DFT results

According to DFT-r2SCAN, the (20-23) surface of ZrTiAs2 [P63mc] has a surface formation energy of 1.38 J/m2.
At the DFT-r2SCAN level, RuY2 [Pnma, no. 62] (spin-unpolarized) shows a density ρ of 6.41 g/cm^3, an atomization energy per atom of 5.13 eV/atom and an electronic density of states at the Fermi level N(EF) of 0.39 per eV per atom.
At the DFT-r2SCAN level, Pt3Li [Pm-3m, no. 221] shows a net spin moment of 0.00 μ_B/atom.
According to DFT-r2SCAN, YIn2Pb [P4/mmm] has an average energy of a set of vacancies of 0.59 eV.
According to DFT-r2SCAN, K3YSi2O7 [P63/mmc] has a density ρ of 3.05 g/cm^3, an energy relative to competing phases of -59 meV atom⁻¹ and an atomization energy per atom of 5.70 eV/atom.
According to r²SCAN+rVV10, at 300 K with vibrations, Ca2HfO4 [Pbam] has a mean atomic volume at room temperature (r²SCAN, lattice vibrations included) of 13.14 Å3/atom.
At the DFT-r2SCAN level, a V_O[0] center in WMnYKO6 [P21, no. 4] (under oxygen-rich conditions) shows an E_form of 5.46 eV.
At the NEVPT2 level, HgCdSbCl [Pmma] shows an E(⁴T_1(F)) of Co²⁺ of 0.644 eV and an E(⁴T_1(P)) of Co²⁺ of 2.23 eV.
At the DFT-r2SCAN level, Zn5Rh8B4 [Cmmm, no. 65] shows a density ρ of 9.78 g/cm^3, an energy relative to competing phases of 5 meV atom⁻¹, an atomization energy per atom of 4.92 eV/atom and an electronic density of states at the Fermi level N(EF) of 0.23 per eV per atom.
At the DFT-r2SCAN level, CrMoP2 [Pmn21, no. 31] shows an enthalpy of formation of -0.56 eV/atom.
According to DFT-PBEsol, the (211) Rh2Zr4N surface [Fd-3m, no. 227] has a surface formation energy of 2.16 J/m2.
At the DFT-r2SCAN level, Zn3PtCa4 [Pmm2, no. 25] shows a shear modulus μ of 19 GPa and a modulus of elasticity in tension of 49 GPa.
At the DFT-r2SCAN level, a neutral Se vacancy in AgMg2InSe4 [Pmn21] (Se-rich) shows an E_form of 2.87 eV.
According to DFT-r2SCAN, Rh3B [Pnma, no. 62] has a density ρ of 11.13 g/cm^3, an energy relative to competing phases of 35 meV atom⁻¹, an atomization energy per atom of 5.81 eV/atom and an electronic density of states at the Fermi level N(EF) of 1.23 per eV per atom.
At the DFT-r2SCAN level, the (101) Sc2GeO2 surface [I4/mmm, no. 139] shows a surface formation energy of 0.46 J/m2.
At the r²SCAN+rVV10 level, Bi2Mg2Yb [P-3m1, no. 164] shows an average volume per atom of 29.2 Å3/atom. Experiment gives Bi2Mg2Yb (P-3m1) a volume of 29.57 Å³/atom (173 K, diffraction).
According to DFT-r2SCAN, Ni4Mg3Si4 [Immm, no. 71] has an enthalpy of formation of -0.38 eV/atom.
According to DFT-r2SCAN, O in dilute solid solution in Al4HfC4 [P-3m1, no. 164] has a C-site substitutional solution enthalpy of O of -5.88 eV, a ΔH_sol(O on C site) at saturation of -0.62 eV and a misfit volume of substitutional oxygen on the carbon sublattice of -4.3 Å³.
At the DFT-r2SCAN level, Mg3(BO3)2 [Pnnm] shows a net spin moment of 0.00 μ_B/atom.
According to DFT-r2SCAN, a F_i center in Ga41Mo8 [R-3, no. 148] (remark: with the framework broken) has an interstitial fluorine binding energy of 3.31 eV.
According to DFT-r2SCAN, Cu in dilute solid solution in ZrHf3N2 [C2/m, no. 12] has a Cu solution enthalpy of 1.89 eV, a solution energy of Cu at the solubility limit of 2.43 eV, a lattice volume change per dissolved copper atom of 10.8 Å³ and a heat of solution at saturation minus that from the element of 0.54 eV.
According to DFT-HSE06, Sr3SbBO3 [P63/mmc, no. 194] has a computed Eg (direct) of 3.03 eV and a computed SOC-corrected band gap of 2.76 eV.
At the DFT-r2SCAN level, PdLaKO3 [C2/m, no. 12] shows a computed bandgap energy of 0.69 eV.
At the the study of a defect (r²SCAN, along one configuration coordinate) level, Mn on Ti's site in TiV2O7 [Pa-3] shows a full width at half maximum of the defect emission at room temperature of 0.67 eV and a defect Huang-Rhys factor S of 8.8.